With WC, we obtain for HfFePtSi2 (space group I-4m2, #119) (in the unit cell of HfFeNiSi2) a DOS near E_F (about ±0.2 eV) of 0.406 states/eV per atom.
With r²SCAN, we obtain for LaNi2In (space group R-3m, #166) a heat of formation of -0.39 eV per atom.
With r²SCAN, we obtain for Fe5Ru4Si3 (space group Imm2, #44) a ρ of 8.682 g/cc, a mean distance to the closest neighbouring atom of 2.479 Å, a length of lattice vector a of 4.105 Å, a b of 12.30 Å, a c-axis lattice parameter of 5.814 Å and a mean bond length between the Ru site and its 8 nearest neighbours of 2.520 Å.
With DSH, we obtain for CsRhS2 (space group R-3m, #166) a computed direct band gap of 2.538 eV.
With PET-MAD-S 1.6+D3(BJ) (machine-learned potential), we obtain for KrF3 (space group P21/c) a mean atomic volume of 17.1 A^3/atom.
With rVV10, we obtain for C6H13ClN2 (space group Cmc21) (at 1 GPa) (remark: without LO-TO splitting) an ω_max(Γ) of 3090 cm⁻¹.
Calculations on AuSnP (space group C2, #5) with TM yield a heat of formation of -0.05 eV per atom.
With GGA-PBEsol, we obtain for Mn4CoIr7 (space group C2) (remark: not the ground state; doubtful) a ρ of 17.62 g/cc, a mean distance to the closest neighbouring atom of 2.576 Å, a length of lattice vector a of 8.704 Å, a b of 7.913 Å, a c-axis lattice parameter of 4.520 Å and a lattice angle β of the conventional cell of 100.6 degrees.
Calculations on D022 VPt3 (space group I4/mmm, #139) (FM state) with GGA-PBEsol yield a length of lattice vector a of 3.839 Å, a c-axis lattice parameter of 7.812 Å, a ρ of 18.35 g/cc and a mean distance to the closest neighbouring atom of 2.715 Å. In experiments on VPt3 (I4/mmm), a = 3.861, c = 7.824 Å (diffraction).
With GGA-PBEsol, we obtain for Nb3Ir (space group Pm-3n) (+1% uniaxial strain along [111], other dimensions held) a DOS near E_F (about ±0.2 eV) of 0.678 states/eV per atom, an energy relative to the unstrained structure of 1.688 meV per atom and an axial stress under uniaxial loading (tensile positive) of 3.421 GPa.
With HISS, we obtain for Pt2Cu2Al (space group R-3m, #166) a DOS near E_F (about ±0.2 eV) of 0.405 states/eV per atom.
Calculations on V3Nb2Al (space group P4/mmm, #123) with PET-OMat-S (machine-learned potential) yield a frequency of the lowest Γ-point optical mode (negative values denote imaginary frequencies) of 69.03 cm⁻¹.